DFT results

Hf2GaBi3 (space group P-4m2, no. 115), (001)-plane biaxial strain: -3% by PBEsol => DOS within ~0.2 eV of E_F 0.398 states/eV per atom, strain energy per atom 24.93 meV/atom, mean in-plane stress (negative in compression) -6.089 GPa
B1 CaO by LDA => average volume per atom 13.1 Å³/atom [expt.: volume 13.95 Å³/atom (298 K, diffraction)]